Computed values

## Ni2Al (space group Cmc21)
HISS results
lowest optical phonon at the zone centre (negative if imaginary): 90.00 cm⁻¹

## WC-type molybdenum monocarbide, (0001) biaxial strain, ε = -2%
TM results
density of states within about 0.2 eV of the Fermi level: 0.205 states/eV per atom
mean Fermi velocity: 5.538 10⁵ m/s
energy relative to the unstrained cell: 21.58 meV/atom
mean in-plane stress, positive in tension: -17.48 GPa

## intermetallic Hf2CuAl (space group Pmmm)
BEEF-vdW results
remark: without LO-TO splitting
top optical phonon: 305 cm⁻¹

## Cs2GeF6 (space group Fm-3m)
GLLB-SC results
mean electron mass: 0.90 electron masses

## BiSb3Se2Te4 (space group Pm)
r²SCAN+D3(BJ) results
volume: 31.5 Å³ per atom

## cesium calcium magnesium antimonide (Cs2CaMgSb2) (space group P-4m2)
PET-MAD-S 1.6 (machine-learned potential) results
elastic constant C44: 8.89 GPa
Poisson's ratio (Hill average): 0.239
longitudinal speed of sound in a polycrystal: 2.946 km/s
transverse speed of sound in a polycrystal: 1.725 km/s
elastic Debye temperature: 166.8 K

## stibnite-type bismuth(III) sulfide, (100) biaxial strain, ε = +0.75%
evGW0@r²SCAN results
computed smallest direct gap: 1.972 eV
experiment: Bi2S3 (Pnma): smallest direct gap = 1.7 eV (electrodeposited film)

## Si4C3Ge (space group I-42m), +0.8% strain applied along the [001] axis
PET-OMAD-S (machine-learned potential) results
volume: 12.5 Å³ per atom

## Nb2O2IBr3 (space group P1), +1% strain applied along the [010] axis
HSE06+D3(BJ) results
remark: without LO-TO splitting
top optical phonon: 532 cm⁻¹

## magnesium cadmium zinc selenide (MgCdZn2Se4) (space group I-42m)
WC results
remark: doubtful: it includes the strain energy of another functional's geometry
energy of formation: -0.77 eV per atom

## CuSiO3 (copper metasilicate) (space group Pmma), (001) biaxial strain, ε = +0.5%
rVV10 results
remark: not the ground state; without LO-TO splitting
top optical phonon: 1020 cm⁻¹

## intermetallic NbCo2 (space group Immm)
PBEsol results
density: 9.318 g/cm³
mean distance to the nearest neighbour: 2.509 Å
lattice constant a: 2.683 Å
lattice constant b: 3.507 Å
lattice constant c: 7.985 Å
mean distance from the Nb site to its 12 nearest neighbours: 2.628 Å

## tantalum niobium sulfide (TaNb5S6) (space group P-31m), (0001) biaxial strain, ε = +2%
r2SCAN results
volume: 15.9 Å³ per atom

## Mo2O2Br7Cl (space group P1)
HSE06+D3(BJ) results
computed band gap: 1.34 eV

## intermetallic SrAg3Ga2 (space group P6/mmm), fixed SrPt3Ga2 cell
SCAN results
computed band gap: 0.00 eV

## AlN (space group Fm-3m), -1.2% biaxial strain in the (001) plane
SCAN+rVV10 results
energy relative to the unstrained cell: 4.325 meV/atom
mean in-plane stress, positive in tension: -6.914 GPa

## BaCaGe2O6 (space group Fm-3m), fixed BaSrGe2O6 cell
r2SCAN results
remark: doubtful
computed band gap: 0.38 eV

## Cd4ZnSe2Te3 (space group R3m)
PET-OMat-S (machine-learned potential) results
volume: 32.4 Å³ per atom

## titanium copper germanide (TiCuGe) (space group P4/nmm)
r2SCAN results
volume: 14.5 Å³ per atom

## Cs2PbBr4 (space group C2/m), +2% biaxial strain in the (010) plane, other dimensions held
r2SCAN results
remark: without LO-TO splitting
top optical phonon: 120 cm⁻¹

## MgZnBe2Se4 (space group I-4)
SG4 results
hole mass (harmonic mean over directions): 0.480 m_e
shear modulus (Hill average): 31.04 GPa
Young's modulus (Hill average): 80.66 GPa
highest zone-centre vibration of the computed cell: 522.1 cm⁻¹
energy of mixing from MgBeSe2 and ZnBeSe2 in the I-42d structure: 6.461 meV/atom
Poisson's ratio (Hill average): 0.299

## LiSO3F (lithium fluorosulfonate) (space group C2/m)
LDA results
computed band gap: 5.96 eV

## Cu2InAlSe4 (space group I-4), +1.5% biaxial strain in the (001) plane, other dimensions held
HSE06 results
computed band gap: 1.40 eV

## atokite (Pd3Sn), (111) biaxial strain, ε = -1.5%
PBEsol results
volume: 15.4 Å³ per atom
experiment: unstrained Pd3Sn (Pm-3m): volume = 15.61 Å³/atom (diffraction)